Calculated properties

r²SCAN gives awaruite (FeNi3) a formation energy of -0.13 eV/atom.

r²SCAN gives the (10-13) surface of Zr4AlN2 (P63/mmc) a work function of 3.79 eV.

r2SCAN+U predicts that Ba7SrCu24O32 (Fmmm) has a theoretical band gap of 1.24 eV.

r²SCAN gives the point defect v(O)[0] in LaVO3 (Pnma) (O-rich growth conditions) a formation energy of 5.99 eV.

r2SCAN+rVV10, without spin-orbit coupling, averaged at 300 K, over all directions gives Ga2SeS5 (P1) a mean hole mass of 1.68 mₑ.

r²SCAN gives MnAlSi (I4/mmm) an energy of the cheapest swap of two unlike atoms of 0.49 eV.

r²SCAN predicts that the (111) surface of Cu7Ge (Fm-3m) has a surface energy of 1.30 J/m2.

r2SCAN+rVV10 gives the (10-110) surface of Pb4GeTe5 (R-3m) (remark: the crystal distorts in a learned potential) a semilocal electron affinity of 3.69 eV and a semilocal ionisation energy of 4.51 eV.

LDA predicts that Ta2Te3 (C2/m) has a density of 9.94 g/cm³, an energy above competing phases of -13 meV/atom and a states at Fermi level of 0.43 per eV per atom.

HSE06 gives Al6C3N2 (R-3m) a theoretical band gap of 2.46 eV.

r2SCAN+rVV10 predicts that the (010) surface of Ag2GeTe2Se (Imm2) has a work function of 5.02 eV.

r2SCAN+rVV10 gives Sc2TiO5 (Cmc21) a formation energy of -3.71 eV/atom.

an estimate of Ce³⁺'s light (r2SCAN+U ΔSCF and a learned potential's force constants, scaled to measurement) predicts that Sr3Ga2O6 (R-3c) (site: Sr2) has an estimated energy of Ce³⁺'s 5d-4f emission of 2.80 eV.

In experiments on PrCuSi (P63/mmc), the volume is 20.35 Å³/atom (diffraction). r²SCAN predicts that PrCuSi (P63/mmc) has a volume of 20.7 Å³/atom.

G0W0 with the Wannier-Mott model (from r2SCAN) predicts that InS (Pnnm) (remark: with the binding by the Wannier-Mott model) has an energy of the lowest direct exciton by G0W0 and the Bethe-Salpeter equation of 2.62 eV.

r2SCAN+rVV10 predicts that the (210) surface of ThTaGe2 (Pnma) has a work function of 3.90 eV.